Calculations on Ga2GeTe (I-42d) with r²SCAN+rVV10 (remark: doubtful: it includes the strain energy of another functional's geometry) yield a formation energy from the elements of -0.22 eV atom⁻¹.
With BLYP, we obtain for C5Si2TiW2 (P3m1) a density of states N(E) averaged over approximately EF ± 0.4 eV of 0.446 states/eV per atom.
With DFT-HSE06, we obtain for the (001) HfPo surface (Fm-3m) (8.9-Å-thick slab) (remark: doubtful) a density of states N(E) averaged over approximately EF ± 0.2 eV of 1.121 states/eV per atom.
Calculations on a neutral vacant In site (Va_In) (site 1 of 5) in GaIn5P4Sb2 (Cm) (36-atom cell, chemical potentials of the pure elements) with DFT-PBEsol yield a defect formation energy of 1.58 eV.
Calculations on Fe substituting for Pt (10-fold site) in ZrPt7Ge2 (Fmmm) (1 in 21) with r²SCAN+rVV10 (remark: doubtful: it includes the strain energy of another functional's geometry) yield a ΔE_sub of 1.16 eV.
With WC, we obtain for the (010) Hg2S3Zn surface (Cmc2_1) (3.5-Å-thick slab) an ionization potential (IP) of 5.60 eV.
Calculations on Sb substituting for As (site 4 of 4) in In4GaPAs4 (Cm) (25% Sb) with DFT-r2SCAN yield a lattice parameter a of 14.21 Å, a b-axis length of 4.290 Å, a unit-cell parameter c of 10.53 Å, an average distance from the dopant site to its 4 nearest neighbors of 2.753 Å and a relative variation of the volume per atom of 4.600 %.
Calculations on Fe2GeMn4Si (P-4m2) with DFT-PBEsol (remark: doubtful) yield a volume of 11.0 Å3/atom.
With DFT-PBEsol, we obtain for tetragonal O3W (P4/nmm) a volume of 13.9 Å3/atom. As measured, it has a volume of 13.83 Å³/atom (diffraction).
With DFT-r2SCAN, we obtain for As4La5P2Y (C2/m) a mean interatomic distance between lanthanum and its 6 nearest neighbouring atoms of 3.060 Å and a mean interatomic distance between yttrium and its 6 nearest neighbouring atoms of 2.987 Å.
Calculations on Pd3AgZn (C2/m) with DFT-r2SCAN yield a lattice parameter a of 14.82 Å, a b-axis length of 2.889 Å and a unit-cell parameter c of 7.234 Å.
Calculations on Pb substituting for Ag in Co2AgS4 (I41/amd) (1 in 4) with PBEsol+DMFT yield a largest long-lived d-shell local moment in the paramagnetic state of 0.057 μB and an instantaneous d-shell moment (maximum over sites) of 1.298 μB.